Simulation summary

Compound & Space group & System & Theory & Result & lab value \\
\hline
Ge$_4$SSe$_2$Te & Pm & +0.75% uniaxial strain parallel to [100] & r²SCAN+rVV10 & calculated band gap E$_g$ 0.91 eV & - \\
CrSe2 & P63/mmc & - & DFT-PBE & calculated band gap E$_g$ 0.57 eV & CrSe2 (1H (trigonal prismatic) monolayer, P63/mmc): band gap = 0.75 eV (monolayer, film, nanostructure, scanning tunneling spectroscopy) \\
Cu3Au-type ZrIr$_3$ & - & - & revPBE & C44 194.3 GPa; Voigt-Reuss-Hill Poisson ratio ν$_{VRH}$ 0.261; isotropic aggregate V$_P$ 5.125 km s⁻¹; transverse sound velocity v$_t$ of the polycrystalline aggregate 2.916 km s⁻¹; Debye characteristic temperature from elastic data 383.9 K & - \\
In$_5$AlN$_6$ & P3m1 & -1.5% (0001) biaxial strain & DFT-PBE & total energy per atom referenced to zero strain 5.800 meV atom⁻¹; direction-averaged in-plane stress σ$_{ip}$ (positive for tension) -3.921 GPa & - \\
Mn$_6$RuPd & P-6m2 & -0.75% (0001) biaxial strain & WC & N(E) within ~0.2 eV of E$_F$ 1.079 states/eV per atom & - \\
WNiAu & P6$_3$/mmc & - & DFT-PBE & net spin moment 0.00 μB/atom & - \\
Hf$_3$Cr$_3$C$_4$ & P3m1 & - & DFT-r2SCAN & formation enthalpy -0.42 eV/atom & - \\
HfZr3O8 & I-42m & +0.75% biaxial strain in the (110) plane & DFT-PBEsol & (110) out-of-plane strain -0.589 % & - \\
AuCuSn8 & C222 & -1% uniaxial strain along [100] & DFT-PBEsol & a 6.371 Å; b-axis length 11.73 Å; lattice parameter c 6.437 Å; ρ$_{calc}$ 8.359 g/cm³; nearest-neighbor distance averaged over all atoms 2.773 Å; smallest first-neighbour distance of gold 2.857 Å & - \\
NbWAl$_2$N$_4$ & P3m1 & - & PET-MAD-S 1.6 (machine-learned potential) & volume 11.4 Å³/atom & - \\
VSe2 & - & sheet & PW91 & N(E) within ~0.2 eV of E$_F$ 0.623 states/eV per atom; spin polarization ratio near the Fermi energy -15.17 %; largest atomic spin magnetic moment 0.389 Bohr magnetons & - \\
Cs3PBr6 & Fm-3m & - & vdW-DF-cx & formation enthalpy -1.67 eV/atom & - \\